Calculated properties

We ran HSE on rocksalt LaP (Fm-3m, No. 225) (after r2SCAN+rVV10 structural relaxation) and found that its calculated lowest direct bandgap is 0.49 eV.
When wurtzite CdSe is calculated with vdW-DF-cx, the unit-cell parameter a is 4.317 angstrom and the lattice parameter c is 7.053 angstrom. In the lab, it shows a = 4.3, c = 7.01 Å (wurtzite, 300 K).
We ran r2SCANh on AgAuTe4 (P2/c) and found that its unit-cell parameter a is 9.001 angstrom, its b is 4.648 angstrom, its lattice parameter c is 10.195 angstrom and its ∠(a, c) is 123.81 degrees. When it is measured, b = 4.478 Å (X-ray structure refinement, on the paper's own axes).
We ran GGA-PBEsol on double perovskite FeNaCs2Cl6 and found that its volume is 27 Å³/atom. When it is measured, the volume is 27.64 Å³/atom (300 K, diffraction).
We ran vdW-DF-cx on cubic Mg2Ge and found that its bulk modulus B is 51 GPa. Measurements on it find a bulk modulus of 54.6 GPa (Voigt average from measured stiffnesses).
When cubic MgO (Fm-3m, No. 225) (with r2SCAN cell and atomic positions) is calculated with r2SCAN with independent particles and G0W0's gap, at long wavelengths, the n is 1.63 and the birefringence Δn is 0.000. Measurements on MgO (Fm-3m) find a refractive index of 1.7227 (polycrystal, at 1000 nm, 293 K).
We ran LDA on cubic In3Ce (Pm-3m, No. 221) and found that its spin contribution to the Ce magnetic moment is 0.54 Bohr magnetons. Experimentally, In3Ce (Pm-3m) has an ordered moment of 0.65 μB (AuCu3 type, for Ce).
We ran rev-vdW-DF2 on tetragonal CuLaOS (P4/nmm, No. 129) and found that its formation energy from the elements is -2.2 eV/atom.
We ran PET-OMATPES (a learned potential that was trained on r2SCAN), at its own relaxed structure and not DFT's on rocksalt LaSe (Fm-3m, No. 225) and found that its volume is 28 Å³/atom. In the lab, LaSe (Fm-3m) shows a volume of 27.82 Å³/atom (diffraction).
We ran vdW-DF3-opt2 on orthorhombic Re3B (Cmcm, No. 63) (remark: from a calculation that gave no moduli) and found that its single-crystal elastic constant C11 is 601 GPa, its single-crystal elastic constant C12 is 273 GPa, its single-crystal elastic constant C13 is 268 GPa, its single-crystal elastic constant C33 is 565 GPa, its single-crystal elastic constant C44 is -53.2 GPa and its single-crystal elastic constant C66 is 236 GPa.
We ran HSE06+D3 on alpha-NiS (P63/mmc, No. 194) (remark: D3 may have made this false) and found that its formation energy from the elements is -0.8 eV/atom. Measurements on it find a formation enthalpy of -92.8 kJ/mol, or -0.481 eV/atom (NiAs type, 298 K).
We ran rev-vdW-DF2 on HfGeO4 (I41/a) and found that its bulk modulus B is 227 GPa. Experiment gives it a bulk modulus of 242 GPa (high-pressure angle-dispersive powder X-ray diffraction).
We ran r2SCANh on orthorhombic SnSr2S3F2 (Pnma, No. 62) (with r2SCAN cell and atomic positions) and found that its calculated band gap Eg is 3.2 eV. In the lab, SnSr2S3F2 (orthorhombic) shows a band gap of 3.06 eV.
When monoclinic Tl2Te3 (Cc, No. 9) is calculated with HSE, the unit-cell parameter a is 12.147 angstrom, the b is 6.768 angstrom, the lattice parameter c is 10.429 angstrom and the ∠(a, c) is 121.57 degrees.
We ran BEEF-vdW on Cr2GeC MAX phase (P63/mmc) and found that its spin contribution to the Cr magnetic moment is 0.97 Bohr magnetons.
We ran GGA-PBE on rocksalt AgBr (Fm-3m, No. 225) and found that its bulk modulus B is 39 GPa. Experimentally, it has a bulk modulus of 40.6 GPa.